Task: estimate the PBEsol+D3 result for SrSiH₆ [R3̄m, rhombohedral].
Answer: calculated band gap 1.6 eV

Q: What does r²SCAN+SOC give for Au₆CuAgSn₆ [R3, rhombohedral]?
A: The formation energy is 0.0 eV/atom.

Q: What does rev-vdW-DF2 give for a (010)-oriented Ga₅AlN₃Sb₃ surface [Cm, monoclinic] (16.7 Å thick layer)?
A: The ionization potential is 4.8 eV.

Q: What does HSE06 give for ZrIr₂In [P4/mmm, tetragonal]?
A: The density of states within about 0.4 eV of the Fermi level is 0.268 states/eV per atom.

Q: What does HISS give for a phosphorus atom occupying a sulfur lattice site (P_{S}) (site 1 of 3) in In₅Ga₃Se₅S₃ [P3m1, trigonal] (1 of 9 replaced)?
A: The calculated widest gap near the Fermi level is 0.920 eV, the calculated gap between filled and empty levels is 0.418 eV and the largest spin moment on one atom is 0.353 μB.

Q: What does PBEsol give for a neutral yttrium monovacancy (V_{Y}) in YCo₂Si₂ [I4/mmm, tetragonal] (25-atom supercell, referenced to the pure elements)?
A: The formation energy is 4.8 eV.

Q: What does r2SCAN give for a hafnium atom occupying a zirconium lattice site (Hf_{Zr}) in ZrNbRu₂ [P4/mmm, tetragonal] (1 of 8 replaced)?
A: The density of states within about 0.4 eV of the Fermi level is 0.919 states/eV per atom.

Task: estimate the rVV10 result for P substituting for S (4-fold site) in SnS [Amm2] (1 in 12).
Answer: density of states within about 0.4 eV of the Fermi level 0.281 states/eV per atom

Q: What does r2SCAN give for the (11-20) surface of Ta2Nb2CN3 [P-3m1] (6.1 Å film)?
A: The work function is 3.8 eV.

Task: estimate the BEEF-vdW result for a lithium atom occupying a silicon lattice site (Li_{Si}) in Ta₂Si [I4/mcm, tetragonal] (1 of 8 replaced).
Answer: substitution energy 2.4 eV

Experimentally, MnPd2In (Fm-3m) has a = 6.373 Å (polycrystal, X-ray diffraction).
Task: estimate the r2SCAN result for Heusler MnPd₂In.
Answer: lattice constant a 6.376 Å, density 9.803 g/cm³, mean distance to the nearest neighbour 2.761 Å and shortest distance between two atoms 2.761 Å

Task: estimate the optPBE-vdW result for a (100)-oriented Y₅Sn₃ surface [I4/mcm, tetragonal] (11.9 Å thick layer).
Answer: work function 3.7 eV